Benchmark for NaI·2H2O (P-1)

Density. Calculations give 2.61 g/cm³ with r2SCAN+rVV10. In the lab it is 2.448 g/cm³ (triclinic).

Formation energy. Calculations give -1.175 eV/atom with r2SCAN+rVV10. In the lab it is -211.5 kcal/mol for NaI(H2O)2, or -1.146 eV/atom (formation enthalpy, single crystal) and -883.2 kJ/mol for NaI(H2O)2, or -1.144 eV/atom (formation enthalpy, 298 K).

Volume. Calculations give 14.79 Å³/atom with r2SCAN+rVV10. Experiment gives 15.19 Å³/atom (100 K, diffraction).